Calculated properties

Cs2NaLuH6 [Fm-3m] | an estimate of Ce³⁺'s light (PBEsol ΔSCF and a learned potential's force constants, scaled to measurement) | estimated Ce³⁺ 5d–4f photoluminescence (PL) energy 2.18 eV
Hf5In2B8 [R-3m, #166] | r2SCAN | crystallographic density D_x 10.74 g/cm³ | energy relative to competing phases 28 meV atom⁻¹ | atomization energy per atom 6.62 eV per atom | density of states at the Fermi energy 0.25 per eV per atom
CaScGaO4 [Pnma, #62] | HSE06 | volume 12.7 A^3/atom
Sr5Nb2O10 [C2, #5] | r2SCAN | G-modulus 50 GPa | E-modulus 129 GPa
In6As2Se5S [P1] | a search for surface states (r²SCAN+rVV10) | theoretical in-gap extent of unoccupied surface states below the bulk CBM 0.00 eV | theoretical in-gap extent of occupied surface states above the bulk VBM 0.00 eV | theoretical total extent of surface states into the band gap 0.00 eV
FeAlN [P4/mmm, #123] | r2SCAN | formation enthalpy -0.74 eV per atom
Hf7SnO16 [P1, #1] | HSE06 | theoretical band gap E_g 5.03 eV
Mg4ZrS5 [P63/mmc, #194] | r2SCAN | G-modulus 62 GPa | E-modulus 151 GPa
MoO3 [Pnma, #62] | r²SCAN+U | magnetization M 0.00 μ_B/atom
C14 ZrAl2 [P63/mmc, #194], (10-12)-oriented surface | r2SCAN | work function φ 3.73 eV
RhIrP [Fm-3m, #225], (111)-oriented surface | RPBE | E_ad of H using RPBE -0.23 eV | E_ad of S using RPBE -0.53 eV | difference in energy of adsorption (H minus S) at the GGA-RPBE level 0.30 eV
Ge3F8 [P21/c, #14] | r²SCAN+rVV10 | formation enthalpy -2.42 eV per atom
VO[BO2F(OH)] [P212121, #19] | r²SCAN+U+rVV10 | volume 10.2 A^3/atom
Li6Cd2ZnSi3Se12 [I-4, #82] | r²SCAN+rVV10 | formation enthalpy -0.95 eV per atom
ScCdSbTe [P4/mmm, #123] | r²SCAN+rVV10 | crystallographic density D_x 6.34 g/cm³ | atomization energy per atom 3.42 eV per atom | density of states at the Fermi energy 0.228 per eV per atom
BaHfSe3 [Pnma, #62], (101)-oriented surface | r²SCAN+rVV10 | surface energy γ 0.67 J/m²